crystal	space group	system	method	remark	result	experimental value
NiAs-type aluminum arsenide	-	+2% biaxial strain in (0001), no Poisson relaxation	hybrid DFT (HSE06)	-	calculated E_gap 0.00 eV	unstrained AlAs (F-43m): band gap 2.16 eV
CsPbH	P21/m	-	DFT (PBEsol)	-	elastic Debye temperature θD 99.36 K	-
monoclinic tantalum ditelluride	C2/m	4.5 GPa	rev-vdW-DF2	-	density of states N(E) averaged over approximately EF ± 0.2 eV 0.363 states/eV per atom	-
CsPuCO5	P63/mmc	-	DFT (r2SCAN)	-	average volume per atom 17.0 A^3/atom	-
Sr2SiCN4	C2/m	-0.8% biaxial strain parallel to (001)	DFT (PBEsol)	-	calculated E_gap 1.36 eV	-
Cr3Rh4	I4/mmm	-	LAK	-	density of states N(E) averaged over approximately EF ± 0.2 eV 0.873 states/eV per atom	-
Al4ZrGeS10	Amm2	-0.5% biaxial strain parallel to (100)	DFT (r2SCAN)	-	a 11.76 Å; lattice constant b 4.751 Å; c-axis length 11.78 Å; ρ_calc 2.990 g/cm^3; average nearest-neighbor distance 2.368 Å; d_min(Ge–first shell) 2.266 Å	-
Al6O	R-3m	-	DFT (PBEsol)	-	average volume per atom 21.4 A^3/atom	-
Sn2SeTe	-	two-dimensional crystal	LAK	doubtful: it relaxed to a cell whose proportions differ from the given one's by over 8%	electron affinity (EA) 3.07 eV	-
In2Ga2GeO8	C2/m	-1% biaxial strain parallel to (001)	MACE-MPA-0 (machine-learned potential)	-	average volume per atom 12.8 A^3/atom	-
Cd6S5Se	R3m	-	DFT (r2SCAN)	-	average volume per atom 26.1 A^3/atom	-
MoCo3Pt4	I4/mmm	-	r2SCAN-L	-	density of states N(E) averaged over approximately EF ± 0.2 eV 0.941 states/eV per atom; spin polarisation in the vicinity of the Fermi level -28.80 %; largest local magnetic moment (spin contribution) 2.045 Bohr magnetons	-
Rh2GeAs	Pmc21	-	TM	doubtful: it includes the strain energy of another functional's geometry	ΔHf -0.62 eV/atom	-
Be2SSe	I-42d	-1% biaxial strain parallel to (100)	GLLB-SC	doubtful	electron effective mass m* 0.36 mₑ	-
Ta2TiSi2C5	P3m1	at 15 GPa	r2SCAN+rVV10	-	density of states N(E) averaged over approximately EF ± 0.2 eV 0.328 states/eV per atom	-
CoCu3	Pm-3m	noncollinear tetrahedral spin configuration	DFT (r2SCAN)	-	magnetic moment per atom 0.00 μ_B/atom	-
Ti2Pt3S4Se6	P3m1	8 GPa	vdW-DF-cx	-	density of states N(E) averaged over approximately EF ± 0.4 eV 0.378 states/eV per atom	-
Ga8Si3GeO4	C2	-3% biaxial strain parallel to (100)	DFT (r2SCAN)	-	average volume per atom 16.1 A^3/atom	-
B2SbAs	Cm	-	DFT (r2SCAN)	-	orientationally averaged effective hole mass (harmonic average) 0.278 mₑ	-
L12 Fe3Ge	-	ε = +2% along [001], all other strain components zero	DFT (r2SCAN)	-	magnetic moment per atom 1.98 μ_B/atom	unstrained Fe3Ge (cubic L1_2 (ε1), Pm-3m): saturation moment per atom 1.65 μB (0 K)
MgV2ZrO6	R3	ferromagnetic (0001) sheets with alternating magnetization	HSE12	-	largest local magnetic moment (spin contribution) 1.828 Bohr magnetons	-
Sn3Si3C4Ge2	Cm	+1.6% biaxial strain in (001), no Poisson relaxation	DFT (PBEsol)	-	density of states N(E) averaged over approximately EF ± 0.4 eV 0.187 states/eV per atom; E(ε) − E(0) 5.807 meV per atom; mean in-plane stress σ∥ (positive = tensile) 3.493 GPa	-
LaF2I	R-3m	-1.5% biaxial strain parallel to (0001)	r2SCAN+D3(BJ)	doubtful: two programs disagree under rev-vdW-DF2	calculated smallest direct gap 3.475 eV	-
PbCaSn2O6	P4/mmm	-	DD-r2SCANH	-	calculated E_gap 4.24 eV	-
TiSnPtSe6	P3m1	+1% uniaxial strain along [1-100]	rev-vdW-DF2	-	average volume per atom 23.1 A^3/atom	-
Ta4AlW5	P4/mmm	-	MS1	-	density of states N(E) averaged over approximately EF ± 0.2 eV 0.714 states/eV per atom	-
Sc2Se3	Fddd	+3% uniaxial strain along [001]	DFT (r2SCAN)	-	maximum first-shell bond length around selenium 2.779 Å; mean ε_trans -0.649 %	-
Ga5PAs4	R-3m	-	r2SCAN+D3(BJ)	-	calculated E_gap 0.00 eV	GaP0.2As0.8 (alloy, F-43m): band gap 1.67 eV (polycrystal, 1e+17 carriers per cm³, 300 K, direct, electroreflectance)
AlBiS	Cmc21	-3% biaxial strain parallel to (001)	DFT (r2SCAN)	-	density of states N(E) averaged over approximately EF ± 0.2 eV 0.126 states/eV per atom; mean in-plane stress σ∥ (positive = tensile) -3.161 GPa	-
Pu3Pb	P4mm	-	rev-vdW-DF2	-	magnetic moment per atom 0.00 μ_B/atom	-
Pd7Al3	C2/m	-2.4% biaxial strain in the (010) plane, other dimensions held	MEAM (force field)	-	E(ε) − E(0) 20.03 meV per atom; mean in-plane stress σ∥ (positive = tensile) -10.40 GPa	-
Rb2CaBr2I2	I4/mmm	-	DFT (r2SCAN)	-	electron effective mass m* 0.35 mₑ	-